According to r2SCAN+U, harmonic, TiO₂-OI (Pbca, #61) has a r2SCAN+U frequency of the lowest zone-center optical mode (imaginary reported as negative) of 121 cm⁻¹, a highest Γ-point phonon frequency without LO-TO splitting (r2SCAN+U) of 841 cm⁻¹, a min ωph(q) over cell-doubling q (r2SCAN+U, < 0 if imaginary) of 74 cm⁻¹, a lowest phonon frequency ω_min in r2SCAN+U (negative if imaginary, otherwise set to 0) of 0 cm⁻¹, a maximum phonon frequency (r2SCAN+U) of 842 cm⁻¹ and an average vibrational frequency from r2SCAN with a Hubbard U correction of 412 cm⁻¹. In the lab, TiO2 (rutile, P42/mnm) shows a highest zone-centre phonon of 826 cm⁻¹ (B2g, highest Raman-active mode).
At the harmonic phonons (r2SCAN+U, with PBEsol+U's Born charges) level, NiMn₄O₅ (R3̄m, #166) (element: O) shows a r2SCAN+U frequency of the lowest zone-center optical mode (imaginary reported as negative) of 84 cm⁻¹, a highest Γ-point phonon frequency without LO-TO splitting (r2SCAN+U) of 535 cm⁻¹, a min ωph(q) over cell-doubling q (r2SCAN+U, < 0 if imaginary) of 43 cm⁻¹, a lowest phonon frequency ω_min in r2SCAN+U (negative if imaginary, otherwise set to 0) of 0 cm⁻¹, a maximum phonon frequency (r2SCAN+U) of 542 cm⁻¹ and an average vibrational frequency from r2SCAN with a Hubbard U correction of 279 cm⁻¹.
At the harmonic phonons (r2SCAN+U, with PBEsol+U's Born charges) level, Ca₂AgNi₂V₂O₈(AsO₄) (P2₁/c, #14) shows a r2SCAN+U frequency of the lowest zone-center optical mode (imaginary reported as negative) of 36 cm⁻¹, a highest Γ-point phonon frequency without LO-TO splitting (r2SCAN+U) of 899 cm⁻¹, a min ωph(q) over cell-doubling q (r2SCAN+U, < 0 if imaginary) of 30 cm⁻¹, a lowest phonon frequency ω_min in r2SCAN+U (negative if imaginary, otherwise set to 0) of 0 cm⁻¹, a maximum phonon frequency (r2SCAN+U) of 916 cm⁻¹ and an average vibrational frequency from r2SCAN with a Hubbard U correction of 366 cm⁻¹.
According to r2SCAN+U, harmonic, Cd₃MnO₄ (Pm3̄m, #221) (element: O) has a r2SCAN+U frequency of the lowest zone-center optical mode (imaginary reported as negative) of 100 cm⁻¹, a highest Γ-point phonon frequency without LO-TO splitting (r2SCAN+U) of 416 cm⁻¹, a min ωph(q) over cell-doubling q (r2SCAN+U, < 0 if imaginary) of 16 cm⁻¹, a lowest phonon frequency ω_min in r2SCAN+U (negative if imaginary, otherwise set to 0) of 0 cm⁻¹, a maximum phonon frequency (r2SCAN+U) of 482 cm⁻¹ and an average vibrational frequency from r2SCAN with a Hubbard U correction of 229 cm⁻¹.
According to harmonic phonons (r2SCAN+U, with PBEsol+U's Born charges), double perovskite Pr₂CoTiO₆ has a r2SCAN+U frequency of the lowest zone-center optical mode (imaginary reported as negative) of 88 cm⁻¹, an average vibrational frequency from r2SCAN with a Hubbard U correction of 321 cm⁻¹, a r2SCAN+U ZPE of 59.7 meV/atom and a highest lattice vibrational frequency at the r2SCAN+U level of 697 cm⁻¹.
According to harmonic phonons (r2SCAN+U, with PBEsol+U's Born charges), Mg₄FeO₅ (I4/m, #87) has a r2SCAN+U frequency of the lowest zone-center optical mode (imaginary reported as negative) of 218 cm⁻¹, a highest Γ-point phonon frequency without LO-TO splitting (r2SCAN+U) of 539 cm⁻¹, a min ωph(q) over cell-doubling q (r2SCAN+U, < 0 if imaginary) of 158 cm⁻¹, a lowest phonon frequency ω_min in r2SCAN+U (negative if imaginary, otherwise set to 0) of 0 cm⁻¹, a maximum phonon frequency (r2SCAN+U) of 676 cm⁻¹ and an average vibrational frequency from r2SCAN with a Hubbard U correction of 375 cm⁻¹.
At the r2SCAN+U, harmonic level, CuTaO₃ (R3̄c, #167) (element: Cu) shows a r2SCAN+U frequency of the lowest zone-center optical mode (imaginary reported as negative) of 55 cm⁻¹, a highest Γ-point phonon frequency without LO-TO splitting (r2SCAN+U) of 879 cm⁻¹, a min ωph(q) over cell-doubling q (r2SCAN+U, < 0 if imaginary) of -14 cm⁻¹, a lowest phonon frequency ω_min in r2SCAN+U (negative if imaginary, otherwise set to 0) of -14 cm⁻¹ and a maximum phonon frequency (r2SCAN+U) of 879 cm⁻¹.
At the harmonic phonons (r2SCAN+U, with PBEsol+U's Born charges) level, Lu₄HfMo₃O₁₄ (R3̄, #148) shows a r2SCAN+U frequency of the lowest zone-center optical mode (imaginary reported as negative) of 10 cm⁻¹, a highest Γ-point phonon frequency without LO-TO splitting (r2SCAN+U) of 792 cm⁻¹, a min ωph(q) over cell-doubling q (r2SCAN+U, < 0 if imaginary) of 24 cm⁻¹, a lowest phonon frequency ω_min in r2SCAN+U (negative if imaginary, otherwise set to 0) of 0 cm⁻¹, a maximum phonon frequency (r2SCAN+U) of 799 cm⁻¹ and an average vibrational frequency from r2SCAN with a Hubbard U correction of 329 cm⁻¹.
According to harmonic phonons (r2SCAN+U, with PBEsol+U's Born charges), Mg₄NiO₅ (R3̄m, #166) has a r2SCAN+U frequency of the lowest zone-center optical mode (imaginary reported as negative) of 70 cm⁻¹, a highest Γ-point phonon frequency without LO-TO splitting (r2SCAN+U) of 711 cm⁻¹, a min ωph(q) over cell-doubling q (r2SCAN+U, < 0 if imaginary) of 35 cm⁻¹, a lowest phonon frequency ω_min in r2SCAN+U (negative if imaginary, otherwise set to 0) of 0 cm⁻¹, a maximum phonon frequency (r2SCAN+U) of 717 cm⁻¹ and an average vibrational frequency from r2SCAN with a Hubbard U correction of 386 cm⁻¹.
At the harmonic phonons (r2SCAN+U, with PBEsol+U's Born charges) level, CaCuO₂ (Cmcm, #63) (element: Ca) shows a r2SCAN+U frequency of the lowest zone-center optical mode (imaginary reported as negative) of 94 cm⁻¹, a highest Γ-point phonon frequency without LO-TO splitting (r2SCAN+U) of 648 cm⁻¹, a min ωph(q) over cell-doubling q (r2SCAN+U, < 0 if imaginary) of 32 cm⁻¹, a lowest phonon frequency ω_min in r2SCAN+U (negative if imaginary, otherwise set to 0) of 0 cm⁻¹, a maximum phonon frequency (r2SCAN+U) of 669 cm⁻¹ and an average vibrational frequency from r2SCAN with a Hubbard U correction of 306 cm⁻¹. In the lab, CaCuO2 (infinite-layer, P4/mmm) shows a highest zone-centre phonon of 573 cm⁻¹ (film, 300 K, infrared reflectivity).
According to harmonic phonons (r2SCAN+U+rVV10, with PBEsol+U's Born charges), CuCo4O5 (P-1) has a r2SCAN+U frequency of the lowest zone-center optical mode (imaginary reported as negative) of 132 cm⁻¹, a highest Γ-point phonon frequency without LO-TO splitting (r2SCAN+U) of 524 cm⁻¹, a min ωph(q) over cell-doubling q (r2SCAN+U, < 0 if imaginary) of 78 cm⁻¹, a lowest phonon frequency ω_min in r2SCAN+U (negative if imaginary, otherwise set to 0) of 0 cm⁻¹, a maximum phonon frequency (r2SCAN+U) of 557 cm⁻¹ and an average vibrational frequency from r2SCAN with a Hubbard U correction of 297 cm⁻¹.
According to r2SCAN+U, harmonic, Cu2Ta4O11 (C2/c) has a r2SCAN+U frequency of the lowest zone-center optical mode (imaginary reported as negative) of 36 cm⁻¹, a highest Γ-point phonon frequency without LO-TO splitting (r2SCAN+U) of 906 cm⁻¹, a min ωph(q) over cell-doubling q (r2SCAN+U, < 0 if imaginary) of 14 cm⁻¹, a lowest phonon frequency ω_min in r2SCAN+U (negative if imaginary, otherwise set to 0) of -10 cm⁻¹ and a maximum phonon frequency (r2SCAN+U) of 906 cm⁻¹.
At the harmonic phonons (r2SCAN+U, with PBEsol+U's Born charges) level, Li3CrF6 (P21/c) shows a r2SCAN+U frequency of the lowest zone-center optical mode (imaginary reported as negative) of 80 cm⁻¹, a highest Γ-point phonon frequency without LO-TO splitting (r2SCAN+U) of 596 cm⁻¹, a min ωph(q) over cell-doubling q (r2SCAN+U, < 0 if imaginary) of 47 cm⁻¹, a lowest phonon frequency ω_min in r2SCAN+U (negative if imaginary, otherwise set to 0) of 0 cm⁻¹, a maximum phonon frequency (r2SCAN+U) of 670 cm⁻¹ and an average vibrational frequency from r2SCAN with a Hubbard U correction of 317 cm⁻¹.
According to harmonic phonons (r2SCAN+U, with PBEsol+U's Born charges), Fe3Ge2O8 (C2/m) has a r2SCAN+U frequency of the lowest zone-center optical mode (imaginary reported as negative) of 56 cm⁻¹, a highest Γ-point phonon frequency without LO-TO splitting (r2SCAN+U) of 876 cm⁻¹, a min ωph(q) over cell-doubling q (r2SCAN+U, < 0 if imaginary) of 21 cm⁻¹, a lowest phonon frequency ω_min in r2SCAN+U (negative if imaginary, otherwise set to 0) of 0 cm⁻¹, a maximum phonon frequency (r2SCAN+U) of 879 cm⁻¹ and an average vibrational frequency from r2SCAN with a Hubbard U correction of 383 cm⁻¹.
At the r2SCAN+U, harmonic level, Cs₂Mo₄O₁₃ (P6₃, #173) shows a r2SCAN+U frequency of the lowest zone-center optical mode (imaginary reported as negative) of 20 cm⁻¹, a highest Γ-point phonon frequency without LO-TO splitting (r2SCAN+U) of 1022 cm⁻¹, a min ωph(q) over cell-doubling q (r2SCAN+U, < 0 if imaginary) of 14 cm⁻¹, a lowest phonon frequency ω_min in r2SCAN+U (negative if imaginary, otherwise set to 0) of 0 cm⁻¹, a maximum phonon frequency (r2SCAN+U) of 1022 cm⁻¹ and an average vibrational frequency from r2SCAN with a Hubbard U correction of 365 cm⁻¹.
According to harmonic phonons (r2SCAN+U, with PBEsol+U's Born charges), Li₃Ti₂O₅ (C2/m, #12) has a r2SCAN+U frequency of the lowest zone-center optical mode (imaginary reported as negative) of 91 cm⁻¹, a highest Γ-point phonon frequency without LO-TO splitting (r2SCAN+U) of 667 cm⁻¹, a min ωph(q) over cell-doubling q (r2SCAN+U, < 0 if imaginary) of 53 cm⁻¹, a lowest phonon frequency ω_min in r2SCAN+U (negative if imaginary, otherwise set to 0) of 0 cm⁻¹, a maximum phonon frequency (r2SCAN+U) of 837 cm⁻¹ and an average vibrational frequency from r2SCAN with a Hubbard U correction of 387 cm⁻¹.